DFT results

Co₅MnTi₄ (P4/mmm) was studied in SevenNet-0 (machine-learned potential), where its volume equals 12.9 Å³ per atom.
Within MACE-MPA-0 (machine-learned potential), S₅SeSr₆ (C2/m) is found to have a volume of 28.4 Å³ per atom.
Fe₁₂PdPt₃ (Im3̄m) was studied in r2SCAN, where its volume equals 13.1 Å³ per atom.
Within rev-vdW-DF2, Br₄OTlW (C2/m) (remark: doubtful: it relaxed to a cell whose proportions differ from the given one's by over 8%) is found to have a volume of 26.2 Å³ per atom.
HgPo (Fm-3m) was studied in OFR2, where its volume equals 29.5 Å³ per atom. Experimentally, it has a volume of 30.52 Å³/atom (diffraction).
CrNb₂W₂ (C2/m) was studied in MACE-MPA-0 (machine-learned potential), where its volume equals 16.0 Å³ per atom.
Co₃FeNi₈ (P3̄1m) was studied in PBEsol, where its volume equals 10.5 Å³ per atom.
Within r2SCAN, Ba₃Nb₂O₉Sn (P3̄m1) is found to have a volume of 14.0 Å³ per atom.